ThNbN3 (R3c, no. 161) was studied in DFT-HSE06, where its calculated minimum vertical gap between the valence and conduction bands equals 2.79 eV.
Within DFT-r2SCAN, LiPtSb (F-43m) is found to have a solar absorptance of a flat surface of 23 %, a −Re(ε)/Im(ε) at a wavelength of 633 nm of 3.37, a reflectance R at λ = 633 nm of 86 %, a luminous transmittance in daylight (10 nm film) of 62 %, a reflectance contrast between polarisations at 633 nm of 0 points and an imaginary part of the interband dielectric function averaged over 800–2500 nm of 17.7.
In the lab, CdO (Fm-3m) shows a density of 8150 kg/m³ (cubic, 298 K) and a cohesive energy of 147.5 kcal/mol (atomization energy per formula unit). rock-salt CdO was studied in DFT-r2SCAN, where its calculated density equals 8.18 g cm⁻³ and its cohesive energy Ec equals 3.21 eV atom⁻¹.
PdTeO3 (C2/m) was studied in r²SCAN, of the electrons alone, where its birefringence equals 0.340 and its n equals 2.395.
CaPb2Cl6 (Immm, no. 71) was studied in r²SCAN+rVV10, where its volume equals 26.9 Å^3/atom.
Mg3ScO3N (P4/nmm, no. 129) was studied in DFT-HSE06, where its total magnetic moment per atom equals 0.00 μB/atom.
Within DFT-r2SCAN, Rh2HfAl (Fm-3m) is found to have a calculated density of 11.13 g cm⁻³, a decomposition energy ΔEd (compound minus competing phases) of -25 meV atom⁻¹ and a DOS at EF of 0.87 per eV per atom.
Mg2ZnAs2 (P3m1, no. 156) was studied in DFT-HSE06, where its volume equals 20.2 Å^3/atom.
Within DFT-r2SCAN, NaBaIrH6 (F-43m) is found to have a calculated Eg of 3.57 eV.
BaAgTeBr (P4/nmm, no. 129) (temperature: 300, bands: hse06, carriers: electrons, doping: 19) was studied in derived from HSE06 and from r²SCAN's bands fitted to HSE06's (with spin-orbit coupling), where its calculated fundamental gap including spin–orbit effects equals 1.44 eV.
Measurements on SeO2 (P42/mbc) find a volume of 14.75 Å³/atom (286 K, diffraction). Within r²SCAN+rVV10, SeO2 (P21, no. 4) is found to have a volume of 14.8 Å^3/atom.
Within r²SCAN+rVV10, KAsS2 (Cc, no. 9) is found to have a decomposition energy ΔEd (compound minus competing phases) of 42 meV atom⁻¹.